Simulation summary

Crystal	Space group	Case	Functional	Calculated Eg^dir [eV]	observed
rhombohedral GaS	R-3m	-1% uniaxial strain along [0001]	GW (G0W0@HSE06)	3.112	GaS (3-layer polytype, R-3m): band gap 2.55 eV (film, room-temperature photoluminescence)